DFT results

r²SCAN predicts that V3AlH3 (space group Pm-3n) has a net magnetic moment μ of 0.0 μB/atom.
r2SCAN+DMFT at 600 K with a fixed double counting, paramagnetic predicts that B2 TiCo (space group Pm-3m) (double counting: fixed, kelvin: 600) has a band gap of the paramagnetic state from DMFT of 0.0 eV. Experiment gives TiCo (Pm-3m) a band gap of 0 eV (a metal, no gap).
r²SCAN predicts that Sc2GaAs (space group Cmcm) has a shear modulus of elasticity of 53 GPa and an elastic modulus of 131 GPa.
r²SCAN predicts that Co3Os4 (10-14) (space group R-3m) has a surface formation energy of 2.5 J/m^2.
HSE06 predicts that Ga2SiTe (space group P-4m2) has a calculated band gap Eg of 0.8 eV.
r²SCAN gives Sc2SbTe (10-12) (space group P6_3/mmc) a surface formation energy of 0.8 J/m^2.
r²SCAN gives the (02-21) surface of Gd2Zn17 (space group R-3m) a surface formation energy of 1.3 J/m^2.
r²SCAN predicts that Nb2Pd3Se8 (space group Pbam) has a volume per atom of 23 Å3/atom.
a Pourbaix diagram (r2SCAN, with tabulated energies of ions and oxides) predicts that tetragonal SrHfO3 (space group I4/mcm) (pH: 7) has an aqueous decomposition free energy ΔG_pbx at 1.23 V and pH 7 of 0.23 eV/atom, a mole fraction of constituent elements other than O and H leached or evolved as gas at 1.23 V, pH 7 of 50 % and a volume ratio of oxygen-containing solid products to the parent phase at pH 7 and 1.23 V of 0.5.
r²SCAN gives SrLaMgRuO6 (space group Pc) a B0 of 149 GPa.
a search for surface states (r2SCAN) gives Al4SiC4 (space group Pnma) (remark: may differ on a face or cut of like energy) a calculated total in-gap energy width of surface states of 1.58 eV.
r²SCAN gives Ti2SnC MAX phase (11-20) (slab: large) a r²SCAN adsorption energy of F of -3.24 eV.
r2SCAN+rVV10 gives RbKTe2 (space group P-62m) a shear modulus of elasticity of 7 GPa and an elastic modulus of 18 GPa.
r²SCAN predicts that Sc2In4O9 (space group P-3c1) has an effective hole mass mh* along the direction of largest mass of 2.27 mₑ, an energy separation to the next band at the valence band maximum of 0.22 eV, a minimum energy spacing between the highest and second-highest valence bands near the band edge of 0.00 eV and an abs(Ev↑ − Ev↓) of 0.00 eV.
r2SCAN+rVV10 predicts that Sc4SnS2 (space group Cmcm) has an elongation of the Wulff shape of 1.16, an equilibrium crystal shape (ECS) flatness of 1.03, a Wulff area ratio A_{hkl}/A_total for the dominant form of 54 %, a ⟨γ⟩_Wulff of 1.138 J/m^2, a formation energy of a 5 nm nanoparticle of -1.323 eV/atom and a sphericity Ψ of the equilibrium particle shape of 0.90.
r²SCAN gives Au2WO4 (space group P-1) (element: W) an average screening contribution to the W 4f7/2 shift of 0.87 eV.
HSE06+D3 predicts that Pb9TiO11 (space group P4) has a heat of formation of -1.4 eV/atom.
HSE06 gives MgCdTeS (space group P3m1) a heat of formation of -1.0 eV/atom.
r2SCAN+rVV10 gives Ga4SnBi2Te (space group I-42m) a B0 of 45 GPa.
HSE06 predicts that defect chalcopyrite MnGa2S4 has a calculated direct gap Eg^dir of 3.52 eV and a calculated energy gap including spin-orbit interaction of 3.52 eV. Experiment gives it a band gap of 3.47 eV (single crystal, in the basal plane, spectroscopic ellipsometry) and a band gap of 3.75 eV (single crystal, along c, spectroscopic ellipsometry).
r²SCAN gives tetragonal double perovskite Sr2GaSbO6 a mass per unit volume of 6.30 g/cc, an energy relative to competing phases of -13 meV atom⁻¹ and an atomisation energy per atom of 5.07 eV/atom. Measurements on Sr2GaSbO6 (I4/m) find a density of 6.22 g/cm³ (tetragonal).
r2SCAN+rVV10 predicts that the (101) surface of Ba2Si5N8 (space group Pmn21) (remark: may be polar) has a surface formation energy of 2.2 J/m^2.
r²SCAN predicts that SrTiO3 (space group P6_3/mmc) has a net magnetic moment μ of 0.0 μB/atom.
a learned potential, on slabs that it relaxed and DFT didn't gives SrPdGa3 (space group Cmcm) (face: (0 1 0)) a ⟨γ⟩_Wulff (MLIP-relaxed slabs, not DFT-relaxed) of 1.12 J/m^2, an area fraction of the dominant facet family in the Wulff shape (MLIP-relaxed slabs, no DFT relaxation) of 24 %, an equilibrium crystal shape (ECS) flatness (slabs relaxed by ML potential, not DFT) of 1.008, an elongation of the Wulff polyhedron based on surface slabs relaxed by a machine-learned force field instead of DFT of 1, a Wulff shape sphericity (MLIP-relaxed slabs, no DFT relaxation) of 0.97 and a proportion of the equilibrium habit covered by {010} faces, based on MLP-relaxed slabs without DFT re-relaxation of 2 %.
LDA predicts that Zr3Ta3N (space group Fd-3m) has a heat of formation of -0.6 eV/atom.
r2SCAN+rVV10 gives Bi24RhSb7Se48 (space group Cm) a net magnetic moment μ of 0.0 μB/atom.
r2SCAN+rVV10 predicts that the (110) surface of Ba2CaMoO6 (space group Fm-3m) has a valence band maximum below the vacuum level of 5.1 eV.
the study of a defect (r2SCAN, against HSE06's band edges, with one trapped carrier's self-interaction removed) predicts that Bi on Se's site in CdBe2Se3 (space group Fdd2) has a defect formation energy at mid-gap under the most favorable growth conditions of 1.87 eV and a defect formation energy at mid-gap on the lowest-energy site under the most favorable growth conditions of 1.84 eV.
r2SCAN+rVV10 predicts that Zr2Au3Al5 (space group Cmc2_1) has a B0 of 132 GPa.
r2SCAN+rVV10 predicts that CsGeSe3 (space group P-1) has a shear modulus of elasticity of 6 GPa and an elastic modulus of 17 GPa.
the study of adsorption in HSE06+D4 (starting from r2SCAN's structures) gives the (100) surface of Zr4BN3 (space group Pm-3m) a HSE06+D4 adsorption energy of hydrogen of -0.48 eV.
r²SCAN predicts that TlInS2-III (space group P63/mmc) has a mass per unit volume of 6.59 g/cc, an energy relative to competing phases of -21 meV atom⁻¹ and an atomisation energy per atom of 3.30 eV/atom.